Simulation summary

EAM (force field) run on rhombohedral TaW3 [No. 166] (remark: doubtful: it relaxed to a cell whose proportions differ from the given one's by over 8%) finished: average volume per atom = 17.6 Å³ per atom
DFT (r2SCAN) run on hexagonal LuRu3B2 [No. 191] finished: a = 5.445 Å, c = 3.011 Å, density ρ = 10.73 g/cm^3, average distance from each atom to its closest neighbor = 2.315 Å, shortest Lu–neighbor distance in the first coordination shell = 3.011 Å, maximum first-shell bond length around lutetium = 3.144 Å [observed: a = 5.448, c = 3.014 Å (powder X-ray diffraction)]
PW91 run on monoclinic Y2ScInN4 [No. 12] finished: effective mass of electrons = 0.39 mₑ
DFT-PBEsol run on MnGa4 [Im-3m] (remark: doubtful) finished: density of states within about 0.4 eV of the Fermi energy = 0.372 states/eV per atom
TPSS run on TaMoN [P3m1] finished: density of states within about 0.2 eV of the Fermi energy = 0.634 states/eV per atom, ⟨vF⟩ = 5.515 10⁵ m/s
DFT-PBEsol run on tetragonal MoGeSi [No. 107], under biaxial strain of +1.6% in the (001) plane finished: E_strain = 9.505 meV per atom, average in-plane stress (σxx + σyy)/2 (tensile > 0) = 6.746 GPa
DFT-PBE run on rhombohedral ordered Sn0.125Ge0.25Si0.625 [No. 160] finished: a = 4.015 Å, c = 39.46 Å, density ρ = 3.656 g/cm^3, average distance from each atom to its closest neighbor = 2.411 Å
SevenNet-l3i5 (machine-learned potential) run on tetragonal NaMn2InSe4 [No. 121] finished: average volume per atom = 28.6 Å³ per atom
DFT (LDA) run on In2PSb [P3m1] finished: density of states within about 0.2 eV of the Fermi energy = 0.056 states/eV per atom
PET-OMat-S (machine-learned potential) run on Fe2Mn3Ni3 [Pmmm] finished: compression modulus = 104 GPa
WC run on monoclinic Sc5Al2N7 [No. 12] finished: direction-averaged hole mass mh (harmonic mean) = 0.400 mₑ
r²SCAN+rVV10 run on GeSi3O8 [C2] finished: effective mass of electrons = 0.56 mₑ
DFT-PBEsol run on NiSe2 [Pa-3], -3% biaxial strain in the (111) plane finished: average volume per atom = 16.0 Å³ per atom [observed: unstrained NiSe2 (Pa-3): volume 17.65 Å³/atom (diffraction)]
SevenNet-l3i5 (machine-learned potential) run on tetragonal Sr2H2ClBr [No. 99], shear strain of +6.75% between the [110] and [001] directions finished: lowest Γ-point phonon frequency excluding acoustic modes (imaginary reported as negative) = 73.98 cm⁻¹
DFT (LDA) run on monoclinic Si6Ge5C [No. 8] (remark: doubtful: it includes the strain energy of another functional's geometry) finished: ΔEf = 0.11 eV/atom
DFT (r2SCAN) run on GeSnSTe [P4/mmm] finished: a = 4.145 Å, c = 6.038 Å, density ρ = 5.620 g/cm^3, average distance from each atom to its closest neighbor = 2.931 Å, shortest Te–neighbor distance in the first coordination shell = 2.931 Å, maximum first-shell bond length around tellurium = 3.019 Å